DFT results

r²SCAN gives MgBaGe in P4/nmm, tetragonal an atomic volume of 29.0 Å³/atom. Measurements on it find a volume of 28.42 Å³/atom (diffraction).
r2SCAN+rVV10 gives SbAsTe3 in Pnma, orthorhombic an atomic volume of 31.6 Å³/atom.
r²SCAN gives BaThO3 in R-3c an atomic volume of 18.4 Å³/atom. In the lab, BaThO3 (Pm-3m) shows a volume of 17.98 Å³/atom (diffraction).
HSEsol predicts that GeSi2Se6 in C2/c, monoclinic has an atomic volume of 25.7 Å³/atom.
HSE predicts that Ti2Sc2O7 in C2/m, monoclinic has an atomic volume of 13.0 Å³/atom.
r²SCAN predicts that Gd2Si3O9 in P6_3/mcm, hexagonal has an atomic volume of 13.7 Å³/atom.
HSE predicts that stibiotantalite (TaSbO4) has an atomic volume of 13.7 Å³/atom. Experimentally, TaSbO4 (Pnna) has a volume of 13.37 Å³/atom (diffraction).
r2SCAN+U predicts that CrB4O6N in P6_3/m, hexagonal has an atomic volume of 8.7 Å³/atom.
r²SCAN gives thortveitite-type Sc2Ge2O7 in C2/m an atomic volume of 12.5 Å³/atom.
r²SCAN predicts that ZnCaSb2 in I4/mmm, tetragonal has an atomic volume of 25.9 Å³/atom.
r²SCAN predicts that Co20VTa2B6 in Fm-3m, cubic has an atomic volume of 9.9 Å³/atom.
r2SCAN+rVV10 gives Sb2Se in P-3m1, trigonal an atomic volume of 29.0 Å³/atom.
r2SCAN+rVV10 predicts that GeTe in P6_3mc, hexagonal has an atomic volume of 33.7 Å³/atom. In experiments on GeTe (Fm-3m), the volume is 26.81 Å³/atom (diffraction).
r²SCAN gives VO2(B) in C2/m an atomic volume of 11.3 Å³/atom. Experiment gives it a volume of 11.42 Å³/atom (diffraction).
r²SCAN gives KAsP2O7 in C2/c (no spin) an atomic volume of 14.4 Å³/atom.
r²SCAN gives wurtzite MnO in P63mc an atomic volume of 12.8 Å³/atom. Experimentally, it has a volume of 13.26 Å³/atom (diffraction).
r²SCAN gives Mo19Si5 in Pmmm, orthorhombic an atomic volume of 14.8 Å³/atom.
r²SCAN predicts that K4TeAt2 in I4/mmm, tetragonal has an atomic volume of 45.4 Å³/atom.
r²SCAN gives Nb4C3N in Pm-3m, cubic an atomic volume of 11.1 Å³/atom.
HSE gives Na3CrF6 in P21/c an atomic volume of 12.5 Å³/atom. In the lab, it shows a volume of 12.39 Å³/atom (diffraction).
r2SCAN+U gives normal spinel TiMg2O4 in Fd-3m, cubic an atomic volume of 10.5 Å³/atom.
r²SCAN gives MnFeAl2 in Fm-3m (no spin) an atomic volume of 11.8 Å³/atom.
r²SCAN predicts that Pb3BiNiNb3O13 in P1 has an atomic volume of 14.3 Å³/atom.
r²SCAN predicts that Pb2GeTa4O13 in P21 has an atomic volume of 14.7 Å³/atom.
r²SCAN predicts that Sn27O52 in P2/m, monoclinic has an atomic volume of 13.1 Å³/atom.
GGA-PBEsol predicts that AlNaO2 in P2_1/c, monoclinic has an atomic volume of 12.4 Å³/atom.
r²SCAN predicts that VB in I41/amd has an atomic volume of 9.0 Å³/atom. As measured, VB (Cmcm) has a volume of 9.16 Å³/atom (295 K, diffraction).
r²SCAN gives FeLa2N2 in I4/mmm, tetragonal an atomic volume of 17.6 Å³/atom.
r²SCAN gives Al3Mn2Ge in C2, monoclinic an atomic volume of 14.2 Å³/atom.
vdW-DF3-opt2 gives TaS3 in P-1, triclinic an atomic volume of 18.7 Å³/atom. In the lab, TaS3 (P21/m) shows a volume of 18.55 Å³/atom (293 K, diffraction).
r2SCAN+rVV10 gives Rb2Ba2SbP in Cmm2 an atomic volume of 45.6 Å³/atom.
r2SCAN+rVV10 predicts that HgTe6 in C2/c, monoclinic has an atomic volume of 32.9 Å³/atom.